Volume: calculated and measured

MgCuAs (P4/nmm): calculated: DFT (PBE) 16.91 Å³/atom; DFT (PBEsol) 16.31 Å³/atom; HSEsol 16.15 Å³/atom; DFT (r2SCAN) 16.38 Å³/atom; hybrid DFT (HSE06) 16.58 Å³/atom | lab: 16.31 Å³/atom (diffraction)
Fe2O3 (R-3c): calculated: CHGNet 0.3.0 (machine-learned potential) 10.67 Å³/atom; BEEF-vdW 8.949 Å³/atom; DFT (PBE) 8.803 Å³/atom; DFT (PBEsol) 8.566 Å³/atom; hybrid DFT (HSE06) 8.683 Å³/atom | lab: 10.09 Å³/atom (diffraction); 10.04 Å³/atom (diffraction); 10.06 Å³/atom (diffraction)
CsCdPO4 (P21): calculated: DFT (r2SCAN) 17.66 Å³/atom | lab: 17.27 Å³/atom (100 K, diffraction)
Pr2Zn5Pb (Cmcm): calculated: DFT (r2SCAN) 21.26 Å³/atom | lab: 21.17 Å³/atom (200 K, diffraction)
CsHgBr3 (Pm-3m): calculated: DFT (PBE) 36.57 Å³/atom; PET-OMAD-S (machine-learned potential) 33.86 Å³/atom; PBE+D3(BJ) 35.24 Å³/atom; DFT-LDA 32.71 Å³/atom; DFT (r2SCAN) 35.3 Å³/atom | lab: 38.42 Å³/atom (diffraction)
C18H24N2O4 (P-1): calculated: HSE06+D3 8.631 Å³/atom; rVV10 8.499 Å³/atom; PET-MAD-S 1.6+D3(BJ) (machine-learned potential) 8.632 Å³/atom; r2SCAN+D3(BJ) 8.517 Å³/atom; r2SCAN+rVV10 8.5 Å³/atom | lab: 9.02 Å³/atom (93 K, diffraction)
Zn4B6O12S (I-43m): calculated: r2SCAN+rVV10 9.57 Å³/atom; DFT (r2SCAN) 9.63 Å³/atom | lab: 9.68 Å³/atom (200 K, diffraction)
Er2Mn3Si5 (P4/mnc): calculated: DFT (r2SCAN) 15.19 Å³/atom | lab: 15.05 Å³/atom (diffraction)
NaGdS2 (R-3m): calculated: DFT (PBEsol) 22.55 Å³/atom; DFT (r2SCAN) 23.18 Å³/atom; DFT-LDA 21.68 Å³/atom; hybrid DFT (HSE06) 23.38 Å³/atom; DFT (PBE) 23.53 Å³/atom | lab: 23.11 Å³/atom (304 K, diffraction); 23.27 Å³/atom (diffraction); 23.16 Å³/atom (293 K, diffraction)
Cs3In3(PO4)4 (C2/c): calculated: DFT (r2SCAN) 16.02 Å³/atom | lab: 15.79 Å³/atom (293 K, diffraction)
Gd3Ni (Pnma): calculated: DFT (r2SCAN) 27.28 Å³/atom; DFT (PBE) 26.86 Å³/atom | lab: 26.74 Å³/atom (diffraction)
EuAg4Sb2 (R-3m): calculated: DFT (r2SCAN) 22.76 Å³/atom; hybrid DFT (HSE06) 23.38 Å³/atom; MACE-MPA-0 (machine-learned potential) 23.27 Å³/atom; DFT (PBEsol) 21.48 Å³/atom | lab: 22.72 Å³/atom (295 K, diffraction)